Within DFT (r2SCAN), Ti2V2O7 (Fd-3m, cubic) (lattice parameters set to Al2Ti2O7 values) (remark: doubtful: two programs disagree under PBEsol) is found to have a largest on-site spin moment of 1.923 Bohr magnetons.
Experimentally, BaLa2MnS5 (I4/mcm) has an ordered moment of 4.21 μB (for Mn, at 7 K, by neutron diffraction, on a powder). Within DFT (r2SCAN), BaLa2MnS5 (I4/mcm) (spins ferromagnetic) is found to have a largest on-site spin moment of 4.202 Bohr magnetons.
Within rev-vdW-DF2, CuSiO3 (Pmma) (-2.4% biaxial strain in the (001) plane, other dimensions held) (remark: not the ground state) is found to have a largest on-site spin moment of 0.633 Bohr magnetons, a strain energy of 9.833 meV/atom and an average in-plane normal stress (+ tensile, − compressive) of -5.447 GPa.
Within hybrid DFT (HSE06), ZnMnSr2O2SeS (P3m1, trigonal) is found to have a largest on-site spin moment of 4.456 Bohr magnetons.